Simulation summary

[r2SCAN+rVV10] rutile TiO2 with 2 Er for Ti and 1 O vacancy in 8 formula units, lowest arrangement found, stress-free, space group Imm2, the ideal rutile cell's axes a ≤ b (remark: not checked against measurements): lattice constant a = 4.723 Å, lattice constant b = 4.723 Å, lattice constant c = 3.127 Å, volume per formula unit = 34.72 Å³, largest deviation of a cell angle from 90° = 5.6 degrees
[r2SCAN+rVV10] orthorhombic HfO2 (Pca21, No. 29) with 12.5% of its cations replaced by Al, one (001) cation plane being filled before the adjacent one is started, and 3.12% of its O sites left vacant to balance the charge, stress-free, Hf28Al4O62 cell (remark: not checked against measurements): lattice constant a = 5.218 Å, lattice constant b = 4.991 Å, lattice constant c = 5.015 Å
[DFT (PBEsol)] anatase TiO2 supercell of 8 formula units with 1 Ba and 2 Ta substituting for Ti, lowest arrangement found, stress-free, space group P2, the ideal anatase cell's axes a ≤ b (remark: not checked against measurements): lattice constant a = 3.828 Å, lattice constant b = 3.828 Å, lattice constant c = 10.900 Å, volume per formula unit = 39.94 Å³, largest deviation of a cell angle from 90° = 0.2 degrees
[DFT (r2SCAN)] gadolinium-doped Hf0.5Zr0.5O2 in the polar Pca2_1 phase, Gd on 6.25% of cation sites with compensating V_O on 1.56% of O sites, stress-free, one quasi-random Hf15Zr15Gd2O63 cell (remark: not checked against measurements): lattice constant a = 5.284 Å, lattice constant b = 5.070 Å, lattice constant c = 5.110 Å
[DFT (PBEsol)] Zn0.67Mg0.33O, layered hexagonal, buckling suppressed by constraint, Sn dopant on 2.08% and compensating V_cation on 2.08% of cation sites, stress-free, one quasi-random Zn30Mg16SnO48 cell (remark: not checked against measurements): lattice constant a = 3.445 Å, lattice constant c = 4.393 Å
[r2SCAN+rVV10] perovskite SrTiO3 with 1 Zr for Ti in 4 formula units, (110) film at +2% biaxial strain, space group P1, pseudocubic axes a ≤ b (remark: not checked against measurements; for one orientation of the dopants): lattice constant a = 3.963 Å, lattice constant b = 3.966 Å, lattice constant c = 4.032 Å, volume per formula unit = 63.33 Å³, mean bond angle at the anions that join octahedra = 167.2 degrees, largest deviation of a cell angle from 90° = 2.0 degrees
[DFT (PBEsol)] Al0.83Sc0.17N in the NaCl (B1) structure containing 8.33% yttrium on the metal sites, stress-free, one quasi-random Al36Sc8Y4N48 cell (remark: not checked against measurements): lattice constant a = 4.219 Å
[r2SCAN+rVV10] Ga-doped SrTiO3 perovskite with 1 Ga on Ti sites and 1 interstitial hydrogen per 4 f.u., lowest arrangement found, stress-free, space group Pm, pseudocubic axes a ≤ b ≤ c (remark: not checked against measurements): lattice constant a = 3.869 Å, lattice constant b = 3.928 Å, lattice constant c = 3.942 Å, volume per formula unit = 59.91 Å³, mean bond angle at the anions that join octahedra = 170.6 degrees, largest deviation of a cell angle from 90° = 0.1 degrees
[DFT (r2SCAN)] Na3AgIn2 in Fd-3m, No. 227: lattice constant a = 13.662 Å; vs expt.: a = 13.714 Å (diffraction structure determination)
[DFT (PBEsol)] perovskite-phase SrHfO3 with 2 aluminum substituted for hafnium and 1 oxygen vacancy for every 8 formula units, lowest arrangement found, stress-free, space group Amm2, pseudocubic axes a ≤ b ≤ c (remark: not checked against measurements): lattice constant a = 3.997 Å, lattice constant b = 3.997 Å, lattice constant c = 4.028 Å, volume per formula unit = 64.36 Å³, mean bond angle at the anions that join octahedra = 159.6 degrees, largest deviation of a cell angle from 90° = 0.1 degrees
[DFT (LDA)] wurtzite GaN co-doped with Sr (12.5% of cation sites) and Sn (12.5% of cation sites), stress-free, one quasi-random Ga36Sr6Sn6N48 cell (remark: not checked against measurements): lattice constant a = 3.291 Å, lattice constant c = 5.305 Å
[r2SCAN+rVV10] 180° DW on (10-10) in wurtzite-type Al0.741Sc0.130Y0.130N, the zigzag inversion boundary IDB*, one random arrangement of 216 sites: lattice constant a (of a single domain) = 3.262 Å, lattice constant c (of a single domain) = 5.050 Å
[DFT (r2SCAN)] polar orthorhombic (Pca21) HfO2 with La on 6.25% of the cation sites and compensating vacancies on 1.56% of the O sites, (001) film at -2% biaxial strain, one quasi-random Hf30La2O63 cell (remark: not checked against measurements): lattice constant a = 5.175 Å, lattice constant b = 4.956 Å, lattice constant c = 5.174 Å
[DFT (r2SCAN)] SrNi4Sn2 in I4/mcm, No. 140: lattice constant a = 7.836 Å, lattice constant c = 7.726 Å; vs expt.: a = 7.892, c = 7.748 Å (cell quoted from ICSD entry 418131)
[DFT (r2SCAN)] hexagonal ReB2 in P63/mmc: lattice constant a = 2.903 Å, lattice constant c = 7.460 Å; vs expt.: a = 2.9, c = 7.478 Å (hexagonal, powder)
[DFT (r2SCAN)] a random wurtzite Ga0.75Sc0.25N alloy: lattice constant a = 3.273 Å, lattice constant c = 5.207 Å, mean Ga-N bond length = 1.960 Å, mean N-Sc bond length = 2.078 Å
[DFT (r2SCAN)] A15 Nb3Te: lattice constant a = 5.269 Å; vs expt.: a = 5.261 Å
[DFT (PBEsol)] anatase TiO2 supercell of 16 formula units with 1 Y and 1 Ta substituting for Ti, lowest arrangement found, stress-free, space group P1, the ideal anatase cell's axes a ≤ b (remark: not checked against measurements): lattice constant a = 3.802 Å, lattice constant b = 3.803 Å, lattice constant c = 9.736 Å, volume per formula unit = 35.19 Å³, largest deviation of a cell angle from 90° = 0.4 degrees
[r2SCAN+rVV10] rocksalt ZnO, stress-free, space group Fm-3m, pseudocubic axes a ≤ b ≤ c: lattice constant a = 4.259 Å, lattice constant b = 4.259 Å, lattice constant c = 4.259 Å, volume per formula unit = 19.31 Å³
[DFT (PBEsol)] wurtzite AlN with 33.3% In on the cation sublattice, (0001) film at -1% biaxial strain, one quasi-random Al32In16N48 cell (remark: not checked against measurements): lattice constant a = 3.214 Å, lattice constant c = 5.270 Å
[r2SCAN+rVV10] layered hexagonal Al0.67Sc0.33N co-doped with 8.33 cat% Mg and 8.33 cat% Hf, held flat, stress-free, one quasi-random Al24Sc16Hf4Mg4N48 cell (remark: not checked against measurements): lattice constant a = 3.488 Å, lattice constant c = 4.354 Å
[r2SCAN+rVV10] wz-GaN with Ge and compensating vacancies on 12.5% and 4.17% of the cation lattice sites, respectively, stress-free, one quasi-random Ga40Ge6N48 cell (remark: not checked against measurements): lattice constant a = 3.173 Å, lattice constant c = 5.159 Å
[DFT (LDA)] rutile TiO2 with 2 Y for Ti and 1 O vacancy in 8 formula units, lowest arrangement found, (110) film clamped to the lattice of MoO2, space group C2, the ideal rutile cell's axes a ≤ b (remark: not checked against measurements; the rutile cell is partly reconstructed; functionals give different space groups; for one orientation of the dopants): lattice constant a = 5.103 Å, lattice constant b = 5.103 Å, lattice constant c = 2.763 Å, volume per formula unit = 35.26 Å³, largest deviation of a cell angle from 90° = 11.4 degrees
[DFT (PBEsol)] CaAg2Ge2 in I4/mmm: lattice constant a = 4.2915 Å, lattice constant c = 10.7717 Å; vs expt.: a = 4.33, c = 10.93 Å (ThCr2Si2 type)